- Ag₂S (disilver sulfide) in P2₁2₁2₁: r2SCAN+rVV10 cell volume per atom 17.9 Å^3/atom; vs lab value: Ag2S (P21/c): volume = 17.97 Å³/atom (diffraction)